Calculated properties

[PET-OMat-S (machine-learned potential)] Ni-Cu-Al compound NiCu₃Al₃ (Cm), -0.75% uniaxial strain along [010]: volume = 12.7 Å³/atom
[GGA-PBEsol] Na₂Cu₂TeO₆ (C2/m), +1% uniaxial strain along [001] (remark: doubtful): mean electron effective mass = 5.00 m_e
[CHGNet 0.3.0 (machine-learned potential)] cuprite-type silver oxide (remark: doubtful: the cell is unstable against strain in DFT): elastic constant C11 = 50.95 GPa, elastic constant C12 = 52.00 GPa, elastic constant C44 = -2.68 GPa
[GGA-PBE] zirconium cobalt nitride (ZrCoN₂) (R3̄m) (remark: not the ground state): net magnetic moment = 0.24 μB/atom
[PBE+U] europium palladium boride (Eu₃Pd₁₃B₂) (P6/mmm): formation energy = -0.48 eV/atom
[LDA] cadmium chromium sulfide (CdCrS₂) (R3m), on the lattice of CdCrSe2: net magnetic moment = 1.00 μB/atom
[PET-OMat-S (machine-learned potential)] hafnium molybdenum sulfide (HfMoS₄) (P4̄m2) (remark: without LO-TO splitting): highest zone-center phonon frequency = 370 cm-1
[PW91] ordered Ge₀.₂₅Si₀.₇₅O₂ (P4̄), +1% biaxial strain in the (001) plane: calculated smallest direct gap = 5.027 eV
[PET-OMAD-S (machine-learned potential)] beta-gallium nitride: formation energy = -0.61 eV/atom; vs experiment: GaN (P63mc): formation enthalpy = -37.7 kcal/mol (N2 equilibrium pressure)
[GGA-PBE] ruthenium cobalt silicide (RuCo₃Si₄) (R3), -1.5% biaxial strain in the (0001) plane: strain normal to the (0001) plane = 1.215 %
[r2SCAN+D4] orthorhombic silicon disulfide, +1.6% biaxial strain in the (001) plane: static dielectric constant = 4.8
[rev-vdW-DF2] lead bismuth niobium oxide (Pb₂BiNbO₆) (Pmm2): mean electron effective mass = 0.54 m_e
[PET-OMAD-S (machine-learned potential)] RbYS2 (R-3m): lowest optical phonon at the zone centre (negative if imaginary) = 75.97 cm⁻¹
[GGA-PBEsol] silver copper oxide (AgCu₃O₂) (Cmce), -2% uniaxial strain along [100]: lattice constant a = 5.616 Å, lattice constant c = 8.524 Å, density = 6.634 g/cm³, mean distance to the nearest neighbour = 1.875 Å, shortest distance from Cu to its first shell of neighbours = 1.818 Å, longest distance from Cu to its first shell of neighbours = 1.818 Å
[PET-OMat-S (machine-learned potential)] MgCd₂STe₂ (Imm2), +3% biaxial strain in the (100) plane, other dimensions held: energy relative to the unstrained cell = 14.61 meV/atom, mean in-plane stress, positive in tension = 2.320 GPa
[GGA-PBE] tin monoxide (SnO), isolated sheet, -2% biaxial strain in its plane: energy relative to the unstrained cell = 7.976 meV/atom, mean in-plane stress, positive in tension = -1.565 N/m
[GFN1-xTB (tight binding)] ordered Ta₀.₂₅Nb₀.₇₅S₂ (P6̄m2) (remark: doubtful: it relaxed to a cell whose proportions differ from the given one's by over 8%): volume = 16.4 Å³/atom
[LDA] calcium (Ca) (Im3̄m): volume = 37.7 Å³/atom; vs experiment: Ca (Fm-3m): volume = 43.93 Å³/atom (298 K, diffraction)
[PET-MAD-S 1.6 (machine-learned potential)] ordered CdS₀.₈Se₀.₂ (R3m): volume = 26.0 Å³/atom
[HSE06@PBE] BYNO (Ba₂YNbO₆) (Fm3̄m): calculated band gap = 4.83 eV; vs experiment: band gap = 3.8 eV (powder, diffuse reflectance)
[GGA-PBEsol] ordered Zn₀.₅Cd₀.₅Se₀.₅Te₀.₅ (Pmm2), -1% uniaxial strain along [010]: lattice constant a = 4.269 Å, lattice constant b = 4.242 Å, lattice constant c = 18.37 Å, density = 5.755 g/cm³, mean distance to the nearest neighbour = 2.581 Å, shortest distance from Se to its first shell of neighbours = 2.494 Å
[rSCAN] HfZrSe4, sheet, +3% biaxial strain in its plane: hole mass (harmonic mean over directions) = 0.204 m_e
[RPBE] CuGaF₂Cl₂ (P4mm): calculated band gap = 0.00 eV
[GGA-PBE] yttrium scandium indium nitride (YScInN₃) (Cmcm): hole mass (harmonic mean over directions) = 0.400 m_e, energy relative to the I4mm order = -2.667 meV/atom